crystal	space group	case	method	remark	result	measured
tavorite-type FO$_{4}$PV	-	neutral phosphorus-site vacancy, 28-atom simulation cell	HSE06 hybrid DFT	-	calculated largest energy gap near the Fermi level 2.426 eV; calculated E$_{LUMO}$ − E$_{HOMO}$ 0.000 eV; net spin magnetization integrated over the cell 1 μB; maximum local spin moment 0.197 μB	-
Al$_{9}$Mg$_{5}$	R$\bar{3}$m	aluminum-site silicon (site 1 of 3), 1 out of 36	SG4	-	substitutional energy 0.0 eV	-
Al$_{6}$RuSi$_{2}$ (10$\bar{1}$0) surface	P$\bar{6}$2m	11.7 Å thick	HISS	doubtful	work function Φ 3.8 eV	-
IrPtGe4	I41/amd	(110) surface, 8.4 Å film	r²SCAN-L	-	calculated electronic band gap 0.0 eV	-
Cl$_{2}$IV	Amm2	vanadium-site hafnium, 1 out of 8	HSE06+D3(BJ)	-	net spin magnetization integrated over the cell 15 μB; maximum local spin moment 2.315 μB	-
AgAu$_{4}$Pt	Cmmm	-	SOGGA	-	electronic density of states near the Fermi level (within about 0.4 eV) 0.320 states/eV per atom	-
A15 AuTa$_{3}$	-	tantalum-site hafnium, 1 out of 24	r2SCAN meta-GGA	doubtful: the average over energy may be far from the value at the Fermi level itself, and can even change the other way	electronic density of states near the Fermi level (within about 0.4 eV) 1.042 states/eV per atom	-
AsHgP (11$\bar{2}$0) surface	R3m	5.1 Å thick	HISS	-	EA 3.7 eV	-
14H-I$_{2}$Pb	-	two-dimensional crystal, 1-layer	HISS	-	calculated electronic band gap 3.5 eV	I2Pb (R-3m): band gap = 2.98 eV (film, 1 layer, scanning tunnelling spectroscopy)
GaIn$_{5}$P$_{4}$Sb$_{2}$	Cm	neutral indium-site vacancy (site 1 of 5), 36-atom host supercell, chemical potentials taken from the elemental phases	r2SCAN meta-GGA	-	formation enthalpy 2.2 eV	-
ScAgTe2	P-421m	(001) surface, 18.2 Å film	HSE06 hybrid DFT	-	average nearest-neighbor distance 2.828 angstrom; slab thickness d between the centres of the outermost atoms 16.25 angstrom; shortest interatomic distance 2.773 angstrom	-
HfS$_{2}$	-	sulfur-site phosphorus in a sheet, 1 out of 24	DFT (PBEsol)	doubtful	work function Φ 6.3 eV	-
Ba$_{4}$Bi$_{2}$O	P2$_{1}$/m	neutral barium-site vacancy (site 2 of 3), 28-atom host supercell, chemical potentials taken from the elemental phases	SOGGA	doubtful: it includes the strain energy of another functional's geometry	formation enthalpy 3.1 eV	-
Nb$_{3}$Sn$_{2}$V$_{4}$	P$\bar{3}$m1	-	r2SCAN meta-GGA	doubtful: a missing or small moment may come from starting with too little spin, or none	electronic density of states near the Fermi level (within about 0.4 eV) 0.973 states/eV per atom	-
Ge$_{3}$Y$_{5}$	P6$_{3}$/mcm	neutral yttrium self-interstitial, 32-atom simulation cell, Ge-rich chemical potentials	DFT (PBEsol)	-	formation enthalpy 4.6 eV	-
Y4SiSbTe2	P2/m	-	HSE06 hybrid DFT	-	electronic density of states near the Fermi level (within about 0.4 eV) 0.256 states/eV per atom	-
Ba$_{2}$HgPSb	P$\bar{1}$	neutral phosphorus-site vacancy, 30-atom simulation cell	HSE06 hybrid DFT	-	calculated largest energy gap near the Fermi level 0.845 eV; calculated E$_{LUMO}$ − E$_{HOMO}$ 0.000 eV	-
MoTe$_{2}$	P2$_{1}$/m	two-dimensional crystal, 1-layer	rev-vdW-DF2	doubtful: the average over energy may be far from the value at the Fermi level itself, and can even change the other way	electronic density of states near the Fermi level (within about 0.2 eV) 0.230 states/eV per atom	-
FePtPdCu	I-4m2	Co substituting for Pd, 1 in 8	DFT (PBEsol)	-	electronic density of states near the Fermi level (within about 0.4 eV) 0.566 states/eV per atom; spin polarization near E$_{F}$ -38.66 %; net spin magnetization integrated over the cell 31.61 μB; maximum local spin moment 3.168 μB	-
AlAu$_{2}$GaGe$_{2}$Se$_{8}$	C2	-	HSE06 hybrid DFT	-	Ga–neighbour distance averaged over the 4 closest atoms 2.433 angstrom; Al–neighbour distance averaged over the 4 closest atoms 2.413 angstrom	-
Al$_{2}$HfIr	Cmcm	-	r2SCAN meta-GGA	-	atomic volume 17 Å³/atom	-
CuOSSc (100) surface	P4/nmm	7.2 Å thick	r2SCAN meta-GGA	doubtful: the cells may differ in a second way, such as a distortion that only some of them made, so their differences needn't come from the stated change	VBM depth below vacuum 4.1 eV	-
Ca2Ni	Cmcm	(001) surface, 4.0 Å film	DFT (PBEsol)	-	electronic density of states near the Fermi level (within about 0.2 eV) 0.698 states/eV per atom	-
HgMg2S2Se	Cm	-	r2SCAN meta-GGA	-	θ$_{D}$ from elastic constants 228.4 K	-